monoclinic Hf2Zr3Se7Te3 (Cm), ultrathin sheet, 1-layer-thick film by HSE06+D3(BJ) → electron affinity 4.8 eV
SnGe5 (Cmc21), (110) surface, 12.3 Å film, hydrogen-capped by r2SCAN → ionization energy 4.5 eV
hexagonal CsMgBr3(10-10) surface (P6_3/mmc), 19.6 Å thick film by HISS → calculated band gap 5.9 eV
orthorhombic Hf3Rh2PdGaAl2(010) surface (Amm2), 12.4 Å thick film by r2SCAN → calculated band gap 0.0 eV
orthorhombic Sc2HfO5 (Cmcm) by PBEsol → hole mass (harmonic mean over directions) 1.530 m_e
tetragonal Sr2Sb (I4/mmm), Pb_Sb, site fraction 1/10 by r2SCAN → net spin moment of the cell 1 μB, largest spin moment on one atom 0.075 μB
h-BN (P6_3/mmc) by r²SCAN+rVV10 → volume 9 Å³/atom; vs measured: volume = 9.04 Å³/atom (diffraction)
triclinic Gd2Co2B3C (P1) by PBEsol → energy of formation -0.3 eV/atom
Ta6GaSb (Pm-3), neutral Ta vacancy, 32-atom cell by PBEsol → density of states within about 0.4 eV of the Fermi level 0.894 states/eV per atom
monoclinic CsThS2F(100) surface (P2_1/m), 7.9 Å thick film by HSE06 → electron affinity 1.8 eV
tetragonal ordered In0.75Ga0.25N (P-4m2), Pb_Ga, site fraction 1/8 by SCAN+rVV10 (remark: doubtful: it includes the strain energy of another functional's geometry) → substitution energy 2.8 eV
rhombohedral ZnCr2SnO6 (R3), neutral V_O (site 1 of 2), 40-atom simulation cell, with respect to the elemental phases by HSE06 → defect formation energy 4.2 eV
Ti3MoCo2, (101)-oriented film, thickness ≈ 9 Å, indexed as {310} in the underlying cubic cell by LDA → work function 3.8 eV
tetragonal SrZnBiF (P4/nmm) by SOGGA → calculated gap between filled and empty levels 0.000 eV
trigonal Al6P3AsSb2 (P3m1), neutral P_As, 48-atom simulation cell, with respect to the elemental phases by r2SCAN → defect formation energy -0.1 eV
monoclinic MgZnBi (C2/m), ultrathin sheet, 2 layers thick by HSE06+D3(BJ) → density of states within about 0.2 eV of the Fermi level 0.156 states/eV per atom
tetragonal InP(001) surface (P4_2/mnm), 18.7 Å thick film by HSE06 → mean distance to the nearest neighbour 2.517 Å, distance between the film's outermost nuclei 17.09 Å, shortest distance between two atoms 2.478 Å
tetragonal Ba3MgAg2(110) surface (P4/mmm), 5.7 Å thick film by PBEsol → work function 2.3 eV
tetragonal Zr3RuRh2 (P4/mmm), Mn_Ru, site fraction 1/4 by OFR2 (remark: doubtful: it includes the strain energy of another functional's geometry) → substitution energy 0.8 eV
tetragonal Ti2Pd2GaBi(110) surface (I-42d), 8.6 Å thick film by r2SCAN (remark: doubtful: the gap is so narrow that the bands may be crossed or inverted) → calculated band gap 0.1 eV
A15 Nb3Sn, Sb_Sn, site fraction 1/8 by AM05 → density of states within about 0.4 eV of the Fermi level 1.156 states/eV per atom
CeTeCl, (001)-oriented film, thickness of about 8 Å, with substitution of the outermost Te by Se by HSE06 (remark: doubtful) → calculated band gap 2.2 eV
BaAg2GaGe, (100)-oriented film, about 9 Å thick, orientation given in the ordered crystal's axes, with zinc in place of the outermost silver by r2SCAN → work function 3.5 eV
tetragonal Zr2TiSi2(100) surface (P4/mbm), 3.4 Å thick film by HSE06 → density of states within about 0.2 eV of the Fermi level 0.654 states/eV per atom